First-principles data

Formula & Symmetry & Case & Theory & Cell volume per atom [A^3/atom] & measured \\
\hline
FeIrHfB$_2$ & No. 119 & - & DFT (PBEsol) & 11.1 & - \\
La2PdCuGe2 & P-6m2 & - & TM & 22.0 & - \\
SbIr$_7$ & No. 225 & - & SevenNet-0 (machine-learned potential) & 15.3 & - \\
Li$_2$RbBrCl$_2$ & No. 71 & ε_[010] = -0.8%, uniaxial & DFT (PBEsol) & 23.8 & - \\
CaF2-type iron disilicide & - & +1.5% equibiaxial strain in (111) & vdW-DF-cx & 13.1 & unstrained FeSi2 (P4/mmm): volume = 12.47 Å³/atom (diffraction) \\
C$_{18}$H$_{10}$Cl$_2$As$_2$O$_4$ & No. 14 & - & HSE06+D3(BJ) & 11.3 & - \\
ordered Mg$_{0.5}$Zn$_{0.5}$La$_2$Ag & No. 166 & ε_[0001] = -0.5%, uniaxial & r2SCAN meta-GGA & 28.3 & - \\
selenium monosulfide (SeS) & No. 1 & P = 3 GPa & r2SCAN+D3(BJ) & 22.2 & - \\
Pt$_2$HfS$_2$Se$_4$ & No. 156 & -1.6% equibiaxial strain in (0001) & rev-vdW-DF2 & 21.5 & - \\
Sr2ZnWO6 & I4/m & - & MACE-MPA-0 (machine-learned potential) & 13.1 & Sr2ZnWO6 (Fm-3m): volume = 12.59 Å³/atom (diffraction) \\
Cd$_2$GeSe$_4$ & No. 82 & - & r2SCAN meta-GGA & 27.2 & - \\
CoNi & P4/nmm & - & DFT (PBEsol) & 10.4 & - \\
PtCu & C2 & - & WC & 13.5 & - \\
V$_4$N & No. 221 & -1% equibiaxial strain in (110) & MACE-MPA-0 (machine-learned potential) & 12.2 & - \\
CaAuBi & P63mc & +3% biaxial strain in the (0001) plane & PET-MAD-S 1.6 (machine-learned potential) & 27.2 & unstrained CaAuBi (F-43m): volume = 26.80 Å³/atom (diffraction) \\
VNaF$_3$ & No. 74 & - & r2SCAN meta-GGA & 12.7 & - \\
rock-salt cerium nitride & - & +1% equibiaxial strain in (111) & r2SCAN meta-GGA & 16.2 & unstrained CeN (Fm-3m): volume = 15.73 Å³/atom (diffraction) \\
Ni$_2$Ru$_4$Lu$_5$Y & No. 139 & P = 4.5 GPa & SevenNet-0 (machine-learned potential) & 17.9 & - \\
BaCoBi2 & Cmcm & - & PET-OMat-S (machine-learned potential) & 29.4 & - \\
BaLaFeTaO6 & I-4 & - & r2SCAN meta-GGA & 13.2 & - \\
Ru$_2$Mo$_3$V$_4$ & No. 164 & - & r2SCAN meta-GGA & 14.1 & - \\
CdHg$_2$SeTe$_2$ & No. 156 & - & vdW-DF3-opt2 & 33.6 & - \\
MnRbSb & No. 129 & - & PET-OMat-S (machine-learned potential) & 33.4 & volume = 31.60 Å³/atom (diffraction) \\
ordered Si$_{0.5}$Ge$_{0.5}$SbSe$_3$ & No. 148 & ordered R$\bar{3}$ structure with 100% unlike-atom pairs & r2SCAN+D3(BJ) & 26.5 & - \\
ordered W$_{0.6}$Mo$_{0.4}$N & No. 8 & +0.5% equibiaxial strain in (001) & DFT (PBEsol) & 10.1 & - \\
Sc2O3 & C2/m & - & DFT (PBEsol) & 11.9 & Sc2O3 (Ia-3): volume = 11.89 Å³/atom (296 K, diffraction) \\
Cr$_4$LaSe$_8$ & No. 166 & ferromagnetic & DFT (PBEsol) & 23.4 & - \\
zinc diselenide (ZnSe$_2$) & No. 225 & - & r2SCAN meta-GGA & 21.4 & - \\
IrLa$_2$Ba & No. 166 & -0.5% equibiaxial strain in (0001) & r2SCAN meta-GGA & 41.1 & - \\
TaW2Se4Te2 & P3m1 & - & r2SCAN+rVV10 & 23.2 & - \\
cadmium sulfide (CdS) & No. 160 & ε_[1$\bar{1}$00] = -3%, uniaxial & DFT (PBEsol) & 24.6 & unstrained CdS (F-43m): volume = 24.81 Å³/atom (diffraction) \\
Ni$_3$Co$_6$NbTi$_2$ & No. 160 & - & SevenNet-l3i5 (machine-learned potential) & 11.8 & - \\